Formula & Space group & System & Functional & Remark & Result & experimental value \\
\hline
CuSe2 & Pnnm & -1.6% biaxial strain in the (001) plane & PET-MAD-S 1.6 (machine-learned potential) & - & average volume per atom 19.3 Å³/atom & unstrained CuSe2 (Pnnm): volume = 19.43 Å³/atom (diffraction) \\
wurtzite BP & P63mc, No. 186 & - & DFT-LDA & - & polycrystalline longitudinal elastic wave velocity vl 11.38 km s⁻¹; aggregate shear-wave velocity VS 7.358 km s⁻¹; Debye characteristic temperature from elastic data 1063 K & BP (adamantine, F-43m): Debye temperature = 975 K (single crystal) \\
Re3Mn3In2C2 & Pmmm, No. 47 & - & GGA-PBE & not the ground state & density of states within about 0.2 eV of the Fermi energy 0.773 states/eV per atom; spin polarisation in the vicinity of the Fermi level -3.52 %; maximum atom-resolved spin moment 2.735 Bohr magnetons & - \\
WMoS2Se2 & - & 2D slab & LDA (VWN) & - & reciprocal of the direction-averaged inverse hole effective mass 0.520 m_e & - \\
NbS2 & - & sheet & DFT-LDA & - & density of states within about 0.2 eV of the Fermi energy 0.845 states/eV per atom & - \\
Li2V3InO8 & C2/m, No. 12 & - & r²SCAN & - & magnetization M 0.29 μB per atom & - \\
MoP2 & C2/m & +3% biaxial strain in the (001) plane & GGA-PBE & - & average volume per atom 15.3 Å³/atom & - \\
CoTiCu2 & Pmmm & - & GGA-PBEsol & - & calculated Eg 0.00 eV & - \\
Co2PdNi3 & P3m1, No. 156 & -4.5% biaxial strain in (0001), no Poisson relaxation & PET-OMat-S (machine-learned potential) & - & strain energy per atom 77.15 meV atom⁻¹; mean biaxial stress (tension positive) -26.86 GPa & - \\
Ta3Si4As2 & C222 & - & r²SCAN & - & calculated Eg 0.00 eV & - \\
MgI2O6 & P3, No. 143 & under biaxial strain of -0.8% in the (0001) plane & PBE+D3(BJ) & - & average volume per atom 14.1 Å³/atom & - \\
IrPtSi2 & Pmn21, No. 31 & [100] axis strained by +1%, remaining dimensions unchanged & GGA-PBE & - & calculated Eg 0.00 eV & - \\
Re3S5Se & - & 2D slab & PET-OMAD-S (machine-learned potential) & - & heat of formation -0.36 eV per atom & - \\
CaPb5SnGeO2 & Amm2, No. 38 & - & HSE03 & - & calculated Eg 0.00 eV & - \\
Al2PAs & R3m, No. 160 & - & GGA-PBEsol & - & heat of formation -0.50 eV per atom & - \\
CsSnBrI2 perovskite & P4/mmm & -1.5% biaxial strain in the (001) plane & r²SCAN & - & mean biaxial stress (tension positive) -0.765 GPa & - \\
ZrSiTe & P4/nmm & - & MACE-MPA-0 (machine-learned potential) & - & lowest zone-center optical phonon frequency (negative if imaginary) 66.88 1/cm & - \\
ZrTaSiGe & Pmmm & at 12 GPa & GGA-PBE & - & density of states within about 0.2 eV of the Fermi energy 0.439 states/eV per atom & - \\
W2S3Se & - & sheet, +4% biaxial strain in its plane & GGA-PBE & - & average distance from each atom to its closest neighbor 2.466 Å; z_max − z_min of the atomic positions 3.217 Å; distance from sulfur to the closest atom in its first coordination shell 2.438 Å; first-shell S bond distance (max.) 2.457 Å & - \\
LaBiAl2O6 & R32, No. 155 & - & GGA-PBE & - & a 5.413 Å; unit cell dimension c 13.14 Å; ρ 7.438 g/cm³; average distance from each atom to its closest neighbor 2.028 Å & - \\
Al2SbAs & P-4m2, No. 115 & - & SevenNet-0 (machine-learned potential) & - & heat of formation -0.32 eV per atom & - \\
CdZnGa4O8 & F-43m, No. 216 & - & DFT-LDA & doubtful: it includes the strain energy of another functional's geometry & heat of formation -1.95 eV per atom & - \\
siderite (FeCO3) & R-3c & on the lattice of MnCO3 & r²SCAN+rVV10 & - & maximum atom-resolved spin moment 3.680 Bohr magnetons & unstrained FeCO3 (calcite type, R-3c): ordered moment = 5 μB (for Fe, neutron diffraction) \\
In4GaAs2Sb3 & R3m, No. 160 & - & GGA-PBE & doubtful: it includes the strain energy of another functional's geometry & heat of formation -0.14 eV per atom & - \\